First-principles data

compound & space group & case & theory & remark & result & measured \\
\hline
OsCl2F6 & R-3 & - & rev-vdW-DF2 & - & ΔH_f -1.4 eV/atom & - \\
triclinic Na2Ba2UO2S4 & P-1 & +1.5% biaxial strain parallel to (001) & PBEsol & - & V/N 23 Å^3/atom & unstrained Na2Ba2UO2S4 (P-1): volume = 22.92 Å³/atom (100 K, diffraction) \\
orthorhombic Rh2NiCuAl4 & Amm2 & at 5 GPa & r²SCAN & - & a-axis lattice constant 4.172 Å; b-axis lattice constant 5.692 Å; c-axis lattice parameter 8.431 Å; theoretical density 7.232 g/cm^3; mean nearest-neighbour (NN) spacing 2.507 Å; shortest bond length from Cu to its first coordination sphere 2.505 Å & - \\
trigonal Co2NiAl3 & P3m1 & - & SevenNet-0 (machine-learned potential) & - & ΔH_f -0.1 eV/atom & - \\
trigonal Pt2Co5Ni3 & P3m1 & at 10 GPa & PBEsol & - & calculated VBM–CBM gap 0.0 eV & - \\
monoclinic NaPb2Fe2N3 & C2/c & - & r²SCAN & - & theoretical density 6.498 g/cm^3; mean nearest-neighbour (NN) spacing 2.049 Å; a-axis lattice constant 6.361 Å; b-axis lattice constant 13.04 Å; c-axis lattice parameter 7.594 Å; ∠(a, c) of the conventional cell 106.4 degrees & - \\
LiNbRhTl & F-43m & - & PBEsol & - & hole conductivity effective mass (directional harmonic mean) 0.303 m_e; G_H 57.28 GPa; E_VRH 152.4 GPa; C11 196.4 GPa; C12 127.0 GPa & - \\
KMnBiCl6 & P312 & spins ferromagnetic & HSEsol & - & calculated VBM–CBM gap 4.6 eV & - \\
orthorhombic Pb2MgSbAs & Cmc21 & - & PET-OMat-S (machine-learned potential) & - & ΔH_f -0.1 eV/atom & - \\
tetragonal FeIr3Ga2 & P4/mmm & - & SevenNet-0 (machine-learned potential) & - & C11 263.7 GPa; C12 265.5 GPa; C13 210.3 GPa; C33 295.4 GPa; C44 48.87 GPa & - \\
monoclinic NbCo2 & C2/m & - & PBEsol & - & V/N 12 Å^3/atom & NbCo2 (Fd-3m): volume = 12.95 Å³/atom (diffraction) \\
monoclinic Mg2CdZnSe4 & Cm & - & rSCAN & - & m_e* 0.15 m_e & - \\
rhombohedral CrTiF6 & R-3 & - & PET-OMat-S (machine-learned potential) & doubtful: it relaxed to a cell whose proportions differ from the given one's by over 8% & V/N 16 Å^3/atom & - \\
orthorhombic CrAu2 & Pnma & - & r²SCAN & not the ground state & lowest q = 0 optical phonon frequency ν_opt (minus sign if imaginary) 48.26 cm-1 & - \\
rhombohedral In6AlSb7 & R3m & uniaxial strain ε = +0.75% along [1-100] & SevenNet-0 (machine-learned potential) & - & V/N 36 Å^3/atom & - \\
tetragonal Ti2Ir2Co2CdGa & P-4m2 & lattice fixed to that of Ti2Ir2Co2ZnGa & PET-OMat-S (machine-learned potential) & - & C44 117.6 GPa; Poisson's ratio from the Hill-averaged bulk and shear moduli 0.381; polycrystalline longitudinal sound velocity 5.278 km/s; S-wave velocity of the polycrystalline material 2.311 km/s; Debye characteristic temperature from elastic data 325.9 K & - \\